Calculated properties

Q: What does r2SCAN-L give for orthorhombic ordered Sr0.5Ca0.5MgAg2 [Pmm2, no. 25] (+1.2% (010) biaxial strain)?
A: The average DOS within approximately ±0.2 eV of the Fermi level is 0.467 states/eV per atom.

Task: estimate the HSE06 result for tetragonal Cu2Ga2O5Se2Sr3 [I4/mmm, no. 139] ([100] axis strained by +1%, remaining dimensions unchanged).
Answer: calculated band gap 0.97 eV

Q: What does PBEsol give for ZnSn2Se3 [I4/mmm]?
A: The average DOS within approximately ±0.2 eV of the Fermi level is 0.144 states/eV per atom, the arithmetic mean of the Voigt and Reuss shear moduli is 15.55 GPa, the Hill-averaged Young's modulus is 42.20 GPa, the C11 is 79.52 GPa, the C12 is 47.15 GPa and the C13 is 19.82 GPa.

Task: estimate the PBEsol result for rhombohedral LaNbP2 [R-3m, no. 166] (lattice fixed to that of LaHfP2).
Answer: bulk modulus B0 94 GPa

Task: estimate the N12 result for monoclinic C4H3N3 [Pc, no. 7] (remark: doubtful).
Answer: harmonic average of the effective mass of holes over crystal directions 7.534 m_e

Task: estimate the optB88-vdW result for triclinic AuBrI3In [P1, no. 1] (lattice fixed to that of AuGaBrI3).
Answer: calculated Eg^dir 1.420 eV

Q: What does GW (G₀W₀@PBE) give for orthorhombic chlorine (Cl) [Cmce, no. 64]?
A: The calculated Eg^dir is 4.884 eV.

Q: What does rVV10 give for triclinic C10H8Br2F2Sb2Pt [P-1, no. 2]?
A: The unit-cell parameter a is 4.009 Å, the lattice parameter b is 8.725 Å, the c lattice constant is 9.814 Å, the mass density is 3.728 g/cm3 and the avg. NN distance rNN is 1.373 Å.

Task: estimate the PBEsol result for monoclinic ordered Y3Ag2Al0.5Ga0.5 [C2/m, no. 12] (+0.8% (010) biaxial strain).
Answer: average DOS within approximately ±0.4 eV of the Fermi level 0.849 states/eV per atom, strain energy 1.135 meV atom⁻¹ and mean in-plane stress σ∥ (positive = tensile) 0.909 GPa

Q: What does mBEEF give for monoclinic BrMgSbTe2 [C2/m, no. 12]?
A: The harmonic average of the effective mass of holes over crystal directions is 0.577 m_e.

Task: estimate the r2SCAN result for monoclinic Ge2PbSeTe2 [Cm, no. 8].
Answer: mass density 6.526 g/cm3, avg. NN distance rNN 2.757 Å, unit-cell parameter a 19.07 Å, lattice parameter b 4.243 Å, c lattice constant 4.386 Å and cell angle beta (conventional cell) 100.1 deg

Q: What does PBEsol give for tetragonal CdPbRb2Te4 [I-42m, no. 121] (remark: doubtful: two programs disagree under PBEsol)?
A: The Poisson's ratio νH in the Hill approximation is 0.344, the vt (polycrystal) is 1.013 km s⁻¹ and the θD from the mean sound velocity is 103.3 K.

Q: What does PET-OMAD-S (machine-learned potential) give for rhombohedral Li4Zn3 [R-3m, no. 166] (C2/m starting geometry)?
A: The arithmetic mean of the Voigt and Reuss shear moduli is 21.74 GPa, the Hill-averaged Young's modulus is 55.07 GPa, the energy relative to the I4/mmm phase is -56.59 meV atom⁻¹, the Poisson's ratio νH in the Hill approximation is 0.266, the longitudinal acoustic velocity (polycrystalline average) is 4.287 km s⁻¹ and the vt (polycrystal) is 2.419 km s⁻¹.

Task: estimate the HSE06+D3 result for triclinic O2S2Sb4SeTe [P1, no. 1].
Answer: calculated band gap 1.30 eV

Task: estimate the PBEsol result for delafossite copper indium oxide (+3% shear, axes [1-100] and [11-20]) (remark: doubtful).
Answer: harmonic average of the effective mass of holes over crystal directions 2.382 m_e

Task: estimate the PBEsol result for cubic CoInMn2 [F-43m, no. 216] (+2.4% (001) biaxial strain) (remark: doubtful).
Answer: mass density 8.721 g/cm3, avg. NN distance rNN 2.600 Å, shortest Co nearest-neighbour distance 2.600 Å, distance from cobalt to the furthest atom in its first coordination sphere 2.600 Å and strain perpendicular to the (001) plane -2.895 %

Q: What does HSE06+D3(BJ) give for rhombohedral Br6Cu2Rh [R-3, no. 148]?
A: The magnetization M is 0.11 μB/atom.

Task: estimate the BEEF-vdW result for B3AsSb2 [Cm] (remark: doubtful: it relaxed to a cell whose proportions differ from the given one's by over 8%).
Answer: formation enthalpy 0.63 eV atom⁻¹

Task: estimate the evGW@r2SCAN result for 4H-GeC [P63mc].
Answer: calculated Eg^dir 4.516 eV

Q: What does SevenNet-l3i5 (machine-learned potential) give for cubic AgCl6Cs2Ir [Fm-3m, no. 225]?
A: The arithmetic mean of the Voigt and Reuss shear moduli is 9.21 GPa, the Hill-averaged Young's modulus is 24.99 GPa, the C11 is 38.73 GPa, the C12 is 24.40 GPa, the C44 is 10.89 GPa and the Poisson's ratio νH in the Hill approximation is 0.357.

Task: estimate the PBEsol result for rhombohedral CoFe7 [R-3m, no. 166].
Answer: average DOS within approximately ±0.2 eV of the Fermi level 0.878 states/eV per atom, spin polarization P close to the Fermi level 34.90 % and maximum spin magnetic moment on a single atom 2.450 Bohr magnetons

Task: estimate the PBEsol result for rhombohedral copper indium telluride (CuInTe2) [R3m, no. 160].
Answer: average DOS within approximately ±0.2 eV of the Fermi level 0.135 states/eV per atom, arithmetic mean of the Voigt and Reuss shear moduli 17.68 GPa, Hill-averaged Young's modulus 47.37 GPa, energy relative to the I-42d phase 43.37 meV atom⁻¹, Poisson's ratio νH in the Hill approximation 0.340 and longitudinal acoustic velocity (polycrystalline average) 3.454 km s⁻¹
Measurements on CuInTe2 (I-42d) find a longitudinal speed of sound of 3.516 km/s (polycrystal, 295 K, ultrasonic pulse-echo). Measurements on CuInTe2 (chalcopyrite, I-42d) find a Young's modulus of 64 GPa (ultrasound). Measurements on CuInTe2 (I-42d) find a Poisson's ratio of 0.313.

Q: What does r2SCAN give for tetragonal La2P3Pd2Pt2 [I-4m2, no. 119]?
A: The mass density is 9.512 g/cm3, the avg. NN distance rNN is 2.570 Å, the unit-cell parameter a is 4.189 Å, the c lattice constant is 19.38 Å and the average distance from the La site to its 15 nearest neighbors is 3.220 Å.

Task: estimate the B3PW91 result for BaCaSr2Zn2Bi4 [Cm].
Answer: calculated Eg^dir 0.531 eV